Computed values

Cd3Zn3S5Te (No. 156) / Stillinger-Weber (force field) / minimum optical phonon frequency ω_min at the Γ point (imaginary modes negative) 36.55 cm-1
ordered Si0.5Ge0.5 (No. 156) / GGA-PBEsol / formation energy from the elements 0.0 eV per atom
emplectite (CuBiS2), ε_[100] = -3%, uniaxial / GGA-PBE / volume per atom 22 Å^3/atom [observed: unstrained CuBiS2 (Pnma): volume 21.85 Å³/atom (diffraction)]
AlCu (No. 123), under biaxial strain of -2% in the (110) plane / PET-OMAD-S (machine-learned potential) (remark: doubtful: it relaxed to a cell whose proportions differ from the given one's by over 8%) / minimum optical phonon frequency ω_min at the Γ point (imaginary modes negative) 223.0 cm-1
Mg2CoMnO5 (No. 46) / PBE+U / unit-cell parameter a 13.85 Å / unit cell dimension b 5.230 Å / cell parameter along the c axis 5.271 Å
Sr2H2ClBr (No. 99), shear strain of +2.25% between the [110] and [001] directions / SevenNet-l3i5 (machine-learned potential) (remark: without LO-TO splitting) / highest Γ-point phonon frequency 1063 cm-1
PbHfCSn (No. 160), at a pressure of 1 GPa / GGA-PBEsol / volume per atom 23 Å^3/atom
Au3Zn2 (No. 166) / GGA-PBEsol / B0 162 GPa
sodium bismuth disulfide (No. 166) / PBE+D3(BJ) / formation energy from the elements -0.9 eV per atom
hafnium(IV) oxide (No. 29), ε_[100] = +0.8%, uniaxial / GGA-PBEsol / longest O bond length in the first coordination shell 2.239 Å / average strain perpendicular to the loading direction -0.200 %
ordered Mg0.5Zn0.5GeO3 (No. 146), ε_[0001] = +0.8%, uniaxial / GGA-PBEsol / average strain perpendicular to the loading direction -0.137 %
Pt3SSe5 (No. 156), [11-20] axis strained by -1.5%, remaining dimensions unchanged / PBE+D3(BJ) / density of states N(E) averaged over approximately EF ± 0.2 eV 0.216 states/eV per atom / E_strained − E_unstrained 2.767 meV/atom / applied uniaxial stress (σ > 0 for tension) -3.046 GPa
3R-indium(II) selenide, [0001] axis strained by +3%, remaining dimensions unchanged / PBE+D3(BJ) (remark: without LO-TO splitting) / highest Γ-point phonon frequency 221 cm-1 [observed: unstrained InSe (γ (3R), R3m): highest zone-centre phonon 225 cm⁻¹ (single crystal, A1 nonpolar mode, Raman scattering)]
Ba3CrMnO6 (No. 167) / PBE+U / formation energy from the elements -2.6 eV per atom
ZnCd2WN4 (No. 7), under biaxial strain of -0.75% in the (001) plane / GLLB-SC / effective mass of electrons 0.70 m0
Ge3SiO8 (P2), +3% shear strain between [001] and [010] / rigid-ion Morse (force field) / E_strained − E_unstrained 2.210 meV/atom / shear stress 2.586 GPa